Computed values

L10 PtPd by PBEsol → lattice constant a 2.753 Å, lattice constant c 3.888 Å, density 16.99 g/cm³, mean distance to the nearest neighbour 2.751 Å, shortest distance between two atoms 2.751 Å
Zr2AlC MAX phase by LDA → lattice constant a 3.270 Å, lattice constant c 14.39 Å [experiment: a = 3.324, c = 14.571 Å (polycrystal, XRD)]
Al2CS in R3m, Ge substitutional on Al (3-fold site), 7.14% Ge by PBE → lattice constant a 3.442 Å, lattice constant c 18.33 Å, mean distance from the doped site to its 3 nearest neighbours 1.994 Å, change in volume per atom -0.219 %
ordered Sn0.5Si0.5O2 in Cmmm by LDA → lattice constant a 6.231 Å, lattice constant b 6.385 Å, lattice constant c 2.940 Å, density 5.984 g/cm³, mean distance to the nearest neighbour 1.827 Å, mean distance from Si to its 6 nearest neighbours 1.819 Å
β-BiI, Te substitutional on I (site 2 of 2), 1 in 12 by r2SCAN+D3(BJ) → lattice constant a 14.79 Å, lattice constant b 4.381 Å, lattice constant c 10.56 Å, mean distance from the doped site to its 2 nearest neighbours 2.964 Å, change in volume per atom -1.948 %
InGa2PAs2 in P3m1 by PBE → lattice constant a 4.108 Å, lattice constant c 10.12 Å, density 4.883 g/cm³, mean distance to the nearest neighbour 2.496 Å, shortest distance between two atoms 2.475 Å
ordered Hf0.25Zr0.75C in Pm-3m by PBEsol → lattice constant a 4.655 Å
CoB in Pnma by PBEsol → lattice constant a 5.078 Å, lattice constant b 3.051 Å, lattice constant c 3.882 Å, density 7.702 g/cm³, mean distance to the nearest neighbour 1.952 Å, shortest distance between two atoms 1.843 Å [experiment: a = 5.243, b = 3.037, c = 3.948 Å (diffraction, on the paper's own axes), density 7.25 g/cm³ (single crystal, 291 K, specific gravity)]
1T-HfSe2 in P-3m1 by PBE+D3(BJ) → lattice constant a 3.714 Å, lattice constant c 6.080 Å, density 7.692 g/cm³, mean distance to the nearest neighbour 2.666 Å, mean spacing of the layers 6.080 Å [experiment: a = 3.75, c = 6.16 Å (X-ray diffraction), density 7.46 g/cm³]
SnGe5 in P3m1 by r2SCAN → lattice constant a 4.124 Å, lattice constant c 10.12 Å
Cr4GaAlC2 in P-6m2 by PBE → lattice constant a 2.853 Å, lattice constant c 12.62 Å
TiNbCo4 in F-43m by PBE → lattice constant a 6.678 Å
ordered Ge0.2Si0.8 in R3m by PBEsol → lattice constant a 3.873 Å, lattice constant c 47.41 Å
Ag2GaAlS4 in I-4 by PBEsol → lattice constant a 5.641 Å, lattice constant c 10.47 Å
B2NAs in C2/m by PBE → lattice constant a 13.13 Å, lattice constant b 2.648 Å, lattice constant c 5.372 Å, density 4.053 g/cm³, mean distance to the nearest neighbour 1.637 Å, β of the conventional cell 104.0 °
stannite Cu2HgGeS4 in I-42m, In substituting for Hg, under +1.5% of biaxial strain in the (001) plane, 1 in 4 by PBEsol → lattice constant a 5.539 Å, lattice constant c 10.29 Å, mean distance from the doped site to its 4 nearest neighbours 2.536 Å, change in volume per atom 0.438 %